Calculated properties

According to PET-OMat-S+D3(BJ) (machine-learned potential), AlB₅N₆ in P31m, trigonal has a volume of 7 Å³/atom.
According to PBE, CoLiN₂Sr₂ in P4₂/mnm, tetragonal (without spin polarization) has a volume of 18 Å³/atom.
At the MACE-MPA-0 (machine-learned potential) level, NbO₈V₃ in C2/m, monoclinic shows a volume of 11 Å³/atom.
According to r2SCAN, As₂CaPd₂ in I4/mmm, tetragonal (biaxial ε∥ = -1.5%, (001) plane) has a volume of 19 Å³/atom.
According to SevenNet-0 (machine-learned potential), Ga₂GeSe₂Te₂ in I4̄m2, tetragonal has a volume of 26 Å³/atom.
At the MACE-MPA-0 (machine-learned potential) level, GeO₈SiSn₂ in P2/m, monoclinic (biaxial ε∥ = +4.5%, (001) plane) shows a volume of 11 Å³/atom.
According to TPSS, Ge₂HfTa in P4/mmm, tetragonal has a volume of 19 Å³/atom.
According to PBE+D3(BJ), ClCsI₂Sn in Pmmm, orthorhombic (uniaxial strain ε = -1% along [010]) has a volume of 41 Å³/atom.
According to r2SCAN, FeS in P4/nmm, tetragonal (remark: not the ground state; doubtful: it relaxed to a cell whose proportions differ from the given one's by over 8%) has a volume of 17 Å³/atom. In the lab, it shows a volume of 17.03 Å³/atom (298 K, diffraction).
At the AM05 level, K2AuFeH6 in P4/mmm shows a volume of 12 Å³/atom.
At the PBE level, FeMnNi in I4mm, tetragonal (uniaxial strain ε = +2.25% along [001]) (remark: not the ground state) shows a volume of 11 Å³/atom.
At the PBE+D3(BJ) level, In2GaSe3 in C2/m shows a volume of 25 Å³/atom.